r2SCAN+SOC run on W2Ru3Al3 [Amm2, orthorhombic] finished: V/N = 14 A^3/atom
DFT (r2SCAN) run on Ruddlesden-Popper Ba2SnO4 [I4/mmm, tetragonal], +1.5% uniaxial strain along [100] finished: V/N = 17 A^3/atom [experiment: unstrained Ba2SnO4 (I4/mmm): volume 16.17 Å³/atom (diffraction)]
r2SCAN-L run on NbPd4 [I4/m, tetragonal], -1.5% biaxial strain in the (001) plane finished: V/N = 15 A^3/atom
DFT (r2SCAN) run on SrAuGe [P-6m2, hexagonal] finished: V/N = 25 A^3/atom
MACE-MPA-0 (machine-learned potential) run on Mn5Fe3N2 [I4/mmm, tetragonal] finished: V/N = 10 A^3/atom
HSE06+D3 run on SrO4Br2 [Ccce, orthorhombic] finished: V/N = 18 A^3/atom
PET-OMat-S (machine-learned potential) run on Y4AsP2Se [P2/m, monoclinic], +0.75% biaxial strain in the (001) plane finished: V/N = 24 A^3/atom
PET-OMAD-S (machine-learned potential) run on CdAs2 [I4_122, tetragonal] finished: V/N = 25 A^3/atom
DFT (r2SCAN) run on Pb4SnTe5 [Immm, orthorhombic] finished: V/N = 34 A^3/atom
DFT (PBEsol) run on CdZn4SSe4 [Imm2] finished: V/N = 23 A^3/atom
SG4 run on HfTiSi2O8 [I-4m2] finished: V/N = 10 A^3/atom
hybrid DFT (HSE06) run on NbCu [P6_3/mmc, hexagonal] finished: V/N = 16 A^3/atom
PET-OMat-S+D3(BJ) (machine-learned potential) run on ZrS3 [P2_1/m, monoclinic], -1.5% uniaxial strain along [010] finished: V/N = 20 A^3/atom
DFT (r2SCAN) run on t-LaVO4, at 1.5 GPa finished: V/N = 15 A^3/atom [experiment: LaVO4 (P21/c) at ambient pressure: volume 13.90 Å³/atom (293 K, diffraction)]
BLYP run on BeCdO2 [Pmn2_1, orthorhombic] finished: V/N = 11 A^3/atom
r2SCAN+rVV10 run on Zr3PdAu5Al3 [Imm2, orthorhombic] finished: V/N = 18 A^3/atom